DFT results

Cu1 Hg1 O6 Se2 in P21/c was studied in revPBE (remark: it relaxed far from the starting structure; in its own antiferromagnetic order), where its magnetic moment per atom equals 0.00 μ_B/atom.
Experiment gives Gd1 Pt1 (Pnma) a net moment of 3.35 μB/atom (at 4.2 K, from the spontaneous magnetisation). Gd1 Pt1 in Pnma was studied in AM05, where its magnetic moment per atom equals 3.56 μ_B/atom.
Measurements on GdPt2 (Fd-3m) find a net moment of 2.33 μB/atom (roughly, by magnetic measurements). Within BEEF-vdW, C15 GdPt2 (remark: in its own antiferromagnetic order) is found to have a magnetic moment per atom of 0.00 μ_B/atom.
Bi2Fe4O9 in Pbam was studied in AM05 (remark: in its own antiferromagnetic order), where its magnetic moment per atom equals 0.00 μ_B/atom.
Within r²SCAN0, Co3 V1 in P63/mmc is found to have a magnetic moment per atom of 0.51 μ_B/atom.
In experiments on GdRh (phase not stated), the saturation moment per atom is 3.3 μB (4.2 K). B2 GdRh was studied in vdW-DF-cx, where its magnetic moment per atom equals 3.51 μ_B/atom.
wakefieldite (cerium(III) vanadate) was studied in PBEsol, where its magnetic moment per atom equals 0.17 μ_B/atom.
In experiments on FeGe (P213), the net moment is 0.5 μB/atom (on a bulk sample). Within PBE0, B35 iron monogermanide is found to have a magnetic moment per atom of 1.32 μ_B/atom.
In the lab, SmRh2 (Fd-3m) shows a saturation moment per atom of 0.177 μB (cubic Laves). Within RPBE, cubic Laves phase SmRh2 (remark: 4f moments left out) is found to have a magnetic moment per atom of 0.00 μ_B/atom.
Within revPBE+D3, calcite-type manganous carbonate (remark: D3 may have made this false; in its own antiferromagnetic order) is found to have a magnetic moment per atom of 0.00 μ_B/atom.
MgCr2O4 (magnesium chromite) in Fd-3m was studied in revTPSS (remark: in its own antiferromagnetic order), where its magnetic moment per atom equals 0.00 μ_B/atom.
LuNi2B2C in I4/mmm was studied in optB88-vdW, where its magnetic moment per atom equals 0.00 μ_B/atom.
filled skutterudite LaFe4Sb12 was studied in optB86b-vdW, where its magnetic moment per atom equals 0.06 μ_B/atom.
In experiments on YFe2 (Fd-3m), the saturation moment per atom is 1 μB (10 K, saturation magnetisation). Within r²SCAN0, C15 YFe2 is found to have a magnetic moment per atom of 1.29 μ_B/atom.
Within B3LYP, B19 TiPd in Pmma (remark: in its own antiferromagnetic order) is found to have a magnetic moment per atom of 0.00 μ_B/atom.
NbMn2 in P63/mmc was studied in r²SCANh (remark: in its own antiferromagnetic order), where its magnetic moment per atom equals 0.00 μ_B/atom.